Calculated properties

(100)-oriented Fe2 O7 Rb8 surface (space group P21/c, #14), outermost layer O, subsurface Rb, from the bulk band edges; DFT-HSE06; electron affinity χ 0.2 eV
(011)-oriented C1 Li1 N1 S1 surface (space group Pnma, #62), outermost layer S, subsurface Li, from the bulk band edges; DFT-HSE06; electron affinity χ 1.8 eV
(11-22)-oriented Ge1 O6 Sr1 Te1 surface (space group P312, #149), outermost layer O, subsurface 2 O, from the bulk band edges; DFT-r2SCAN; electron affinity χ 3.7 eV
(110)-oriented O6 Sc2 W1 surface (space group P42/mnm, #136), outermost layer O, subsurface 2 O, from the bulk band edges; DFT-HSE06; electron affinity χ 4.4 eV
(21-34)-oriented O12 Re1 Tm6 surface (space group R-3, #148), outermost layer O (out of O12 Re1 Tm6), subsurface Tm6ReO11 (out of O12 Re1 Tm6) and O12 Re1 Tm6, from the bulk band edges; DFT-HSE06 (remark: 4f levels left out); electron affinity χ 3.4 eV
(20-3)-oriented P2 Pt1 Si3 surface (space group P1, #1), outermost layer PtSi1.5P (out of PtSi2P), subsurface SiP, from the bulk band edges; DFT-HSE06; electron affinity χ 4.4 eV
Mg2NF (space group I41/amd), (100) surface, ending in Mg2NF over Mg2NF, from the bulk band edges; DFT-r2SCAN; electron affinity χ 1.4 eV
(01-12)-oriented Al1 H6 K2 Li1 surface (space group R-3m, #166), outermost layer K, subsurface H, from the bulk band edges; DFT-HSE06; electron affinity χ 0.2 eV
As2SeS2 (space group P21/c), (101) surface, ending in half a plane of As2S2 over AsSeS, from the bulk band edges; DFT-HSE06; electron affinity χ 4.1 eV
(110)-oriented Ag2 F8 Ir1 Pd1 surface (space group P-1, #2), outermost layer F, subsurface F, F and AgF, from the bulk band edges; DFT-HSE06; electron affinity χ 6.1 eV
(011)-oriented As1 Ba1 O6 V1 surface (space group P21/c, #14), outermost layer O, subsurface O and BaAs, from the bulk band edges; DFT-r2SCAN; electron affinity χ 4.4 eV
(001)-oriented Ba3 S4 Sr1 surface (space group P4/mmm, #123), outermost layer BaS, subsurface BaS and BaS, from the bulk band edges; DFT-HSE06; electron affinity χ 1.7 eV
La3CoInS7 (space group P63), (10-10) surface, ending in S over S and La, from the bulk band edges; DFT-r2SCAN; electron affinity χ 4.7 eV
(010)-oriented Ge1 O8 Sn3 surface (space group Immm, #71), outermost layer 2 O, subsurface Sn3GeO4, from the bulk band edges; DFT-HSE06; electron affinity χ 6.3 eV
(110)-oriented zincblende ZnS surface (space group F-43m, #216), outermost layer ZnS, subsurface ZnS, from the bulk band edges; DFT-r2SCAN; electron affinity χ 3.6 eV [experimental value: electron affinity 3.8 eV ((110) face, photoemission ionisation energy minus band gap)]
(01-1)-oriented O7 Si2 Tb2 surface (space group P-1, #2), outermost layer O, subsurface TbO2, from the bulk band edges; DFT-HSE06 (remark: 4f levels left out); electron affinity χ 1.1 eV
LaCuZnP2 (space group P3m1), (10-12) surface, ending in P over LaCu, from the bulk band edges; DFT-r2SCAN; electron affinity χ 3.5 eV
(110)-oriented Cu3 P1 Se4 surface (space group I-42m, #121), outermost layer Se, subsurface 2 Cu, from the bulk band edges; DFT-HSE06; electron affinity χ 5.1 eV
(10-1)-oriented Cu3 O16 P4 Sr3 surface (space group C2/c, #15), outermost layer SrO, subsurface O, P, O, O, Cu, O, PO, O, O, SrCu, O, O, PO, O, Cu, O, O, P, O, SrO, SrO, O, P, O, O, Cu, O and O, from the bulk band edges; DFT-r2SCAN; electron affinity χ 3.5 eV
(512)-oriented Ba3 Ca2 Sr1 Te6 surface (space group C2/m, #12), outermost layer BaSrTe2 (out of Ba3 Ca2 Sr1 Te6), subsurface Ba2SrCaTe4 (out of Ba3 Ca2 Sr1 Te6) and Ba3 Ca2 Sr1 Te6, from the bulk band edges; r2SCAN+rVV10; electron affinity χ 2.6 eV
Li8Bi2PdO10 (space group C2/m), (20-5) surface, ending in Li8Bi2PdO10 over Li8Bi2PdO10, from the bulk band edges; DFT-HSE06; electron affinity χ 3.7 eV
(100)-oriented Br3 C1 Eu2 Li1 N2 surface (space group Fd-3m, #227), outermost layer a half-occupied layer of Br, subsurface Br, from the bulk band edges; DFT-r2SCAN; electron affinity χ 2.1 eV
(110)-oriented Al2 Ge1 N4 Zn1 surface (space group I-42m, #121), outermost layer ZnGeN2, subsurface N, from the bulk band edges; DFT-r2SCAN; electron affinity χ 3.1 eV
(001)-oriented Mn1 O6 Sr2 W1 surface (space group P21/c, #14), outermost layer O, subsurface 2 Sr, from the bulk band edges; r2SCAN+U; electron affinity χ 0.9 eV
Na3NbS4 (space group Fdd2), (100) surface, ending in half a plane of S over S, S, NaS, Na, NaNb, NaNb, Na, NaS, S, S, S, 2 S, S, Na, Nb, Na4S2, Nb, Na, S, 2 S, S, S, S, NaS, Na, NaNb, NaNb, Na, NaS, S, S, S, 2 S and S, from the bulk band edges; DFT-HSE06; electron affinity χ 3.8 eV
(001)-oriented Ca2 Sn1 Sr1 Te4 surface (space group P2/m, #10), outermost layer a half-occupied layer of SrSn, subsurface 2 Te, from the bulk band edges; DFT-HSE06; electron affinity χ 1.2 eV
(10-1)-oriented Sb2 Te3 surface (space group C2/m, #12), outermost layer Te, subsurface Sb, from the bulk band edges; DFT-HSE06; electron affinity χ 4.2 eV
gamma-CuMoO4 (space group P-1), (01-1) surface, ending in 3 O over O, from the bulk band edges; DFT-r2SCAN; electron affinity χ 5.1 eV
CuAu-ordered GaAlN2 (space group P-4m2), (112) surface, ending in GaAlN2 over GaAlN2, from the bulk band edges; DFT-HSE06; electron affinity χ 2.5 eV
(101)-oriented O3 Sn1 Sr1 surface (space group Imma, #74), outermost layer O, subsurface Sn2O2, from the bulk band edges; DFT-r2SCAN; electron affinity χ 3.5 eV
(11-1)-oriented Ca1 Nb1 O8 P2 surface (space group C2/m, #12), outermost layer a half-occupied layer of CaO2, subsurface O, from the bulk band edges; DFT-HSE06; electron affinity χ 4.0 eV
RbCuO2 (space group Cmcm), (100) surface, ending in RbCuO2 over RbCuO2, from the bulk band edges; DFT-HSE06; electron affinity χ 2.3 eV